Rb2Ni(SeO4)2·6H2O (P21/c): theory against experiment

Volume: lab: 11.56 Å³/atom (293 K, diffraction) | calculated: r2SCAN+U 11.47 Å³/atom